{"formula": "Ga2AlN3", "sg": "P3m1, trigonal", "case": "external pressure of 12 GPa", "xc": "GGA-PBEsol", "me* [m_e]": 0.25}
{"formula": "HfTi3O8", "sg": "P-4m2, tetragonal", "xc": "HSEsol", "computed direct gap Eg,dir [eV]": 3.567}
{"formula": "Na3LiV2O6", "sg": "C2/c, monoclinic", "xc": "PBE+U", "formation energy per atom [eV atom⁻¹]": -2.29}
{"formula": "FeSi-type ruthenium monosilicide", "case": "+1.5% strain applied along the [111] axis", "xc": "PET-OMat-S (machine-learned potential)", "remark": "without LO-TO splitting", "highest optical phonon frequency at Γ [cm^-1]": 431}
{"formula": "InAl3O6", "sg": "R3, rhombohedral", "xc": "revTPSS", "remark": "doubtful: it includes the strain energy of another functional's geometry", "formation energy per atom [eV atom⁻¹]": -2.67}
{"formula": "GeSiO4", "sg": "C2/m", "xc": "GGA-PBE", "me* [m_e]": 0.36}
{"formula": "SnSi3Ge4", "sg": "P-4m2", "case": "+1.6% uniaxial strain along [001], other dimensions held", "xc": "GFN1-xTB (tight binding)", "computed energy gap [eV]": 0.26}
{"formula": "FeCoB2", "sg": "Pmc21", "xc": "DFT-LDA", "density of states within about 0.2 eV of the Fermi energy [states/eV per atom]": 0.671, "spin polarization around the Fermi energy [%]": -56.89, "maximum local spin moment [μB]": 0.782}
{"formula": "CdGeNSb", "sg": "P3m1, trigonal", "case": "in the unit cell of CdTiNSb", "xc": "MS2", "remark": "doubtful", "density of states within about 0.2 eV of the Fermi energy [states/eV per atom]": 0.043}
{"formula": "W2MoCrC4", "sg": "Pmm2, orthorhombic", "case": "ordered, space group Pmm2, 44% unlike pairs", "xc": "DFT-LDA", "computed energy gap [eV]": 0.00}
{"formula": "Cs4As3Cl3", "sg": "Cm", "case": "+2% biaxial strain in the (001) plane", "xc": "r²SCAN", "longest Cl–neighbour distance in the first coordination sphere [Å]": 3.683}
{"formula": "Hf2AuCuSi4", "sg": "P-4m2, tetragonal", "case": "(110) biaxial strain, ε = -0.8%", "xc": "GGA-PBEsol", "lattice parameter a [Å]": 3.705, "length of lattice vector c [Å]": 8.961, "D_calc [g/cm³]": 9.851, "average nearest-neighbor distance ⟨dNN⟩ [Å]": 2.593, "smallest first-neighbour distance of hafnium [Å]": 2.695, "longest Hf–neighbour distance in the first coordination sphere [Å]": 3.056}
{"formula": "WSSe", "case": "sheet", "xc": "GFN1-xTB (tight binding)", "remark": "without LO-TO splitting", "highest optical phonon frequency at Γ [cm^-1]": 422}
{"formula": "WMnFe4", "sg": "P63mc", "xc": "SevenNet-0 (machine-learned potential)", "B0 [GPa]": 191}
{"formula": "RbCuAlN2", "sg": "P-4m2, tetragonal", "case": "(001) biaxial strain, ε = -1%", "xc": "MACE-MPA-0 (machine-learned potential)", "strain energy per atom [meV per atom]": 1.253, "direction-averaged in-plane stress σip (positive for tension) [GPa]": -1.236}
{"formula": "Zr2Fe", "sg": "I4/mcm", "case": "+1.5% uniaxial strain along [100], other dimensions held", "xc": "GGA-PBEsol", "remark": "without LO-TO splitting", "highest optical phonon frequency at Γ [cm^-1]": 248}
{"formula": "osbornite (titanium(III) nitride)", "case": "-1% strain applied along the [001] axis", "measured": "unstrained TiN (Fm-3m): volume 9.49 Å³/atom (diffraction)", "xc": "MEAM (force field)", "average volume per atom [Å3/atom]": 9.5}
{"formula": "In2GaAlN4", "sg": "Cm", "case": "+1.5% uniaxial strain along [100]", "xc": "GLLB-SC", "me* [m_e]": 0.13}
{"formula": "HfPtSi", "sg": "Pnma", "case": "+1.5% biaxial strain in the (001) plane, other dimensions held", "xc": "GGA-PBEsol", "strain energy per atom [meV per atom]": 9.912, "direction-averaged in-plane stress σip (positive for tension) [GPa]": 6.463}
{"formula": "magnesium monosulfide", "sg": "R3m, rhombohedral", "measured": "MgS (Fm-3m): volume 17.61 Å³/atom (diffraction)", "xc": "r2SCAN+D3(BJ)", "average volume per atom [Å3/atom]": 22.3}
{"formula": "MgCd4Zn3O8", "sg": "Pm", "case": "+1.2% uniaxial strain along [001]", "xc": "DFT-LDA", "hole conductivity effective mass (directional harmonic mean) [m_e]": 0.256, "strain energy per atom [meV per atom]": 0.447, "uniaxial stress (+ tensile, − compressive) [GPa]": 0.912}
{"formula": "CoV2RuO6", "sg": "R3, rhombohedral", "case": "+2% equibiaxial strain in (0001), other strain components zero", "xc": "r²SCAN", "remark": "doubtful", "average nearest-neighbor distance ⟨dNN⟩ [Å]": 1.958, "smallest first-neighbour distance of cobalt [Å]": 1.994, "longest Co–neighbour distance in the first coordination sphere [Å]": 2.189}
{"formula": "WMo7", "sg": "P2/m, monoclinic", "xc": "GGA-PBEsol", "average volume per atom [Å3/atom]": 15.4}
{"formula": "La2TiVO6", "sg": "Fm-3m, cubic", "xc": "GGA-PBEsol", "remark": "doubtful: it includes the strain energy of another functional's geometry", "formation energy per atom [eV atom⁻¹]": -3.16}